HSEsol predicts that tetragonal MgNbCo2 (P4/mmm) has a calculated band gap Eg of 0.00 eV.
r²SCAN+SOC predicts that monoclinic Rb2CsKAg4Se4 (C2/m) has a calculated band gap Eg of 0.56 eV.
PBEsol predicts that orthorhombic Mg2Cd3S4Se (Imm2) has a calculated band gap Eg of 1.58 eV.
OFR2 gives cubic PdRhIn2 (Fm-3m) (in the unit cell of PdNiIn2) a calculated band gap Eg of 0.00 eV.
HSE06 gives PtN2 (Pa-3) (+0.75% uniaxial strain along [001]) a calculated band gap Eg of 2.37 eV.
PBEsol gives ScIn2AlN4 (Amm2) (at 8 GPa) a calculated band gap Eg of 1.44 eV.
WC predicts that TiCoAl2 (P4/mmm) has a calculated band gap Eg of 0.00 eV.
HSE06 predicts that tetragonal RbAg2H2F (I4/mmm) has a calculated band gap Eg of 2.17 eV.
LDA gives YSO (Cmce) (on the lattice of LaSO) a calculated band gap Eg of 0.99 eV.
r2SCAN predicts that CuPt-ordered Ga2PAs (ε_biax = +1% in the (0001) plane, all other strains zero) has a calculated band gap Eg of 1.31 eV. Measurements on unstrained GaP0.5As0.5 (alloy, F-43m) find a band gap of 2.05 eV.
HSE06 gives TiNi4Ga (Cmmm) a calculated band gap Eg of 0.00 eV.
QSGW predicts that tetragonal K2CdSiO4 (I-4) has a calculated band gap Eg of 6.56 eV.
HISS predicts that tetragonal Zr5GeTa2C2 (I4/mmm) has a calculated band gap Eg of 0.00 eV.
LDA gives orthorhombic V6Cu3Ag (Amm2) a calculated band gap Eg of 0.00 eV.
HSE06 gives cubic LiZrPtGa (F-43m) a calculated band gap Eg of 1.80 eV.
LAK gives tetragonal Ba2Y2LiAg3 (I4mm) (under uniaxial strain of -1.5% in the [001] direction) a calculated band gap Eg of 0.00 eV.
optB88-vdW gives C40 titanium disilicide (P6222) a calculated band gap Eg of 0.00 eV. Experiment gives TiSi2 (Fddd) a band gap of 0 eV (a metal, no gap).
PBEsol predicts that RbTaSCl4 (C2) (+2% biaxial strain in the (010) plane) has a calculated band gap Eg of 2.31 eV.
QSGW predicts that monoclinic SrGeAs2O8 (C2/m) has a calculated band gap Eg of 7.15 eV.
HSE06 gives trigonal AgAu2Cu9 (P-3m1) a calculated band gap Eg of 0.00 eV.
HSE03 gives tetragonal VRu2Zn (P4/mmm) (under uniaxial strain of -0.5% in the [110] direction) a calculated band gap Eg of 0.00 eV.
HSE06 gives tetragonal Ti3W2Al (P4/mmm) a calculated band gap Eg of 0.00 eV.
r²SCANh+SOC predicts that HP-bismuth oxide (ε_biax = +1.6% in the (10-10) plane, all other strains zero) has a calculated band gap Eg of 2.73 eV. When unstrained Bi2O3 (tetragonal) is measured, the band gap is 2.78 eV.
r2SCAN gives orthorhombic strontium hexafluorozirconate (Cmme) (in the unit cell of BaZrF6) a calculated band gap Eg of 6.96 eV.